Simulation summary

With PBE, we obtain for Pb4SSe3(110) (P4/mmm, #123) (9.1 Å slab) a calculated E_g^dir of 0.755 eV.
Experimentally, bulk ZnSe0.5Te0.5 (alloy, F-43m) has a band gap of 2.3 eV. With RPBE, we obtain for Zn2SeTe(11-20) (P3m1, #156) (4.1 Å slab) a calculated E_g^dir of 2.978 eV.
Calculations on the (110) surface of BaWO4 (I41/amd) (11.3 Å film) with PBEsol yield a calculated E_g^dir of 4.223 eV.
Measurements on bulk GaP (F-43m) find a smallest direct gap of 2.78 eV (298 K, at zone centre). With PBE+D3(BJ), we obtain for GaP(110) (3.9 Å slab) a calculated E_g^dir of 2.207 eV.
Calculations on AlIn2P2As(11-20) (P3m1, #156) (8.3 Å slab) with PBE yield a calculated E_g^dir of 1.398 eV.
Calculations on a (110) film of AlAs (about 14 Å thick, with Sb for the outermost As) with revPBE+D3 yield a calculated E_g^dir of 1.074 eV.
Experiment gives bulk HfO2 (monoclinic, P21/c) a smallest direct gap of 5.61 eV (powder, 300 K, diffuse reflectance). Calculations on HfO2(010) (Pca21, #29) (15.1 Å slab) with HSE06@PBE yield a calculated E_g^dir of 5.359 eV.
As measured, GeO2 (P42/mnm) has a band gap of 4.68 eV (rutile, 10 K, optical absorption). With revPBE+D3, we obtain for argutite (GeO2) a calculated E_g^dir of 1.387 eV.
With r²SCAN+D3(BJ), we obtain for GaInS2 (Pmn21, #31) a calculated E_g^dir of 2.165 eV.
Calculations on AlInCaO4(11-20) (R3m, #160) (8.5 Å slab) with PBE yield a calculated E_g^dir of 1.960 eV.
Calculations on tetragonal BaO2(001) (16.9 Å slab) with HSE06@PBE yield a calculated E_g^dir of 4.021 eV.
Calculations on Si2N2O(010) (Cmc21, #36) (5.5 Å slab) with PBEsol yield a calculated E_g^dir of 2.745 eV.
As measured, SnPb4Se4Te (alloy, Fm-3m) has a band gap of 0.14 eV (300 K, handbook value). Calculations on SnPb4Se4Te (R3m, #160) with HSE06 yield a calculated E_g^dir of 0.558 eV.
With PBE, we obtain for the (001) face of ferruccite (NaBF4) (Cmcm, #63) (3.5 Å slab) a calculated E_g^dir of 7.418 eV.
Calculations on Al3BP4 (Cm, #8) with PBE0@PBE yield a calculated E_g^dir of 2.217 eV.
Experiment gives bulk GaLiTe2 (I-42d) a band gap of 2.41 eV. With PBE, we obtain for GaLiTe2(11-20) (R3m, #160) (6.6 Å slab) a calculated E_g^dir of 1.125 eV.